Crystal; Symmetry; System; Functional; Remark; Result; measured
Al3P2As; P3m1; -2.4% (0001) biaxial strain; GGA-PBEsol; -; "energy relative to the unstrained cell 14.23 meV/atom; mean in-plane stress, positive in tension -4.542 GPa"; -
WS2 (tungsten disulphide); P63/mmc; +0.75% [1-100] uniaxial strain; PBE+D3(BJ); without LO-TO splitting; top optical phonon 437 cm⁻¹; unstrained WS2 (P63/mmc): highest zone-centre phonon = 438.3 cm⁻¹ (powder, 300 K, infrared reflectance)
TlSbO3; R-3; -; GGA-PBE; doubtful: it includes the strain energy of another functional's geometry; energy of formation -1.26 eV per atom; -
theta-tantalum mononitride; -; +0.8% [1-100] uniaxial strain; GGA-PBEsol; -; "density of states within about 0.2 eV of the Fermi level 0.034 states/eV per atom; energy relative to the unstrained cell 1.179 meV/atom; uniaxial stress, positive in tension 4.567 GPa"; -
BiVC2 (bismuth vanadium carbide); P63mc; -; PBE+D3(BJ); -; lowest optical phonon at the zone centre (negative if imaginary) -26.29 cm⁻¹; -
Cr3GeP; P-421m; -; LDA; doubtful; "density of states within about 0.2 eV of the Fermi level 0.600 states/eV per atom; spin polarisation near the Fermi level 35.69 %; largest spin moment on one atom 1.994 μB"; -
calcio-olivine (C2S); -; -3% (001) biaxial strain; rigid-ion Morse (force field); -; volume 13.4 Å³ per atom; unstrained Ca2SiO4 (Pnma): volume = 14.02 Å³/atom (diffraction)
Cs2Pb2ClBr5; Fmm2; -2.4% biaxial strain in the (010) plane, other dimensions held; SevenNet-l3i5 (machine-learned potential); -; "energy relative to the unstrained cell 5.893 meV/atom; mean in-plane stress, positive in tension -1.019 GPa"; -
TaVO5 (tantalum vanadium oxide); P21/m; +3.6% (001) biaxial strain; PBE+D3(BJ); -; "longest distance from O to its first shell of neighbours 2.039 Å; strain normal to the (001) plane -3.000 %"; -
B3P2N; Cmc21; -; SevenNet-l3i5 (machine-learned potential); doubtful: it relaxed to a cell whose proportions differ from the given one's by over 8%; energy of formation -0.25 eV per atom; -
ordered Cd0.2Hg0.2Zn0.6Te; Cm; +2% [001] uniaxial strain; GGA-PBEsol; -; "lattice constant a 22.78 Å; lattice constant b 4.369 Å; lattice constant c 6.384 Å; density 6.247 g/cm³; mean distance to the nearest neighbour 2.670 Å; shortest distance from Hg to its first shell of neighbours 2.810 Å"; -
Pb3Zr2O7 (lead zirconium oxide); I4/mmm; -; HSE; -; theoretical band gap 3.05 eV; -
ordered Hf0.75Ti0.25O2; Amm2; -; HSEsol; -; theoretical smallest direct gap 4.347 eV; -
intermetallic IrCu2Al3; Cmmm; +2.4% (001) biaxial strain; GGA-PBEsol; -; "density of states within about 0.2 eV of the Fermi level 0.273 states/eV per atom; energy relative to the unstrained cell 7.358 meV/atom; mean in-plane stress, positive in tension 4.086 GPa"; -
Ba2Mn3F10 (barium manganese fluoride); C2/m; -; PBE+U; -; theoretical gap between filled and empty bands at the mesh's k-points, which can be wider than the band gap (0 if under 0.1 eV) 3.86 eV; -
pyrochlore cadmium pyrotantalate; -; -; GGA-PBE; doubtful; hole mass (harmonic mean over directions) 1.649 m_e; -